First-principles data

## SnSiO4 in P63mc
LDA+U results
electron effective mass: 0.53 m₀

## β-NaFeO2-type magnesium silicon nitride
mBJ results
electron effective mass: 0.38 m₀

## ZrTiSn2 in Pmn21, -2.25% biaxial strain in the (010) plane
GGA-PBEsol results
remark: doubtful
DOS within ~0.2 eV of EF: 0.382 states/eV per atom

## orthorhombic SRO, ε = -3% along [001], all other strain components zero
GGA-PBEsol results
mean NN distance: 2.052 Å
shortest O–X distance (X in the first shell): 1.956 Å
d_max from O to its first coordination shell: 1.974 Å

## W2MoO9 in #123
WC results
DOS within ~0.4 eV of EF: 0.114 states/eV per atom

## BaCaSb4 in #6
GGA-PBEsol results
remark: doubtful
DOS within ~0.2 eV of EF: 0.261 states/eV per atom

## MgCdZnO3 in #156, (0001)-plane biaxial strain: -2%
GGA-PBEsol results
hole effective mass (harmonic mean over directions): 1.026 m₀
strain energy Es: 8.264 meV per atom
average in-plane stress (σxx + σyy)/2 (tensile > 0): -6.122 GPa

## IrCo2NiAl4 in #47, (001)-plane biaxial strain: -2.25%
MACE-MPA-0 (machine-learned potential) results
V/N: 12 Å^3/atom

## WMoSSe3 in Pmn21, -0.5% biaxial strain in the (010) plane
PBE+D3(BJ) results
remark: doubtful
electron effective mass: 0.49 m₀

## ScAg2CoF7 in #74
PBE+U results
length of lattice vector a: 7.569 Å
lattice constant b: 10.73 Å
c lattice constant: 7.964 Å
experimental value: a = 7.497, b = 10.64, c = 7.789 Å (powder, on the paper's own axes)

## ZrTi2Si2Ge in #65, at p = 15 GPa
MACE-MPA-0 (machine-learned potential) results
V/N: 14 Å^3/atom

## SnSiGe2 in #156, (0001)-plane biaxial strain: +2%
PET-OMAD-S (machine-learned potential) results
frequency of the lowest Γ-point optical mode (negative values denote imaginary frequencies): 53.36 cm-1